DFT results

| Formula | Space group | Functional | Volume [Å³ per atom] | expt. |
|---|---|---|---|---|
| ferroelectric LiNbO<sub>3</sub> | - | MACE-MPA-0 (machine-learned potential) | 11 | volume = 10.62 Å³/atom (293 K, diffraction) |
| orthorhombic GaAl<sub>2</sub>As<sub>3</sub> | Imm2 | PBE | 24 | - |
| rhombohedral La<sub>4</sub>Zr<sub>3</sub>O<sub>12</sub> | R-3 | PBEsol | 14 | - |
| delta-TiH<sub>2</sub> | Fm-3m | MACE-MPA-0 (machine-learned potential) | 7 | volume = 7.42 Å³/atom (diffraction) |
| rhombohedral Li<sub>2</sub>TaNbO<sub>6</sub> | R-3 | PBE | 11 | - |
| delafossite AgInO<sub>2</sub> | - | PET-OMat-S (machine-learned potential) | 15 | volume = 14.63 Å³/atom (diffraction) |
| tetragonal HfZrTi<sub>2</sub>O<sub>8</sub> | P-4m2 | LDA+U | 10 | - |
| O3-NaCoO<sub>2</sub> | - | PBEsol | 9 | - |
| Al3PAs2 | P3m1 | PBE | 23 | - |
| FeB-type TiSi | Pnma | r²SCAN | 15 | - |
| SnGe3Te4 | Cm | PET-OMat-S (machine-learned potential) | 30 | - |
| IrPtSi2 | Pmn21 | rev-vdW-DF2 | 15 | - |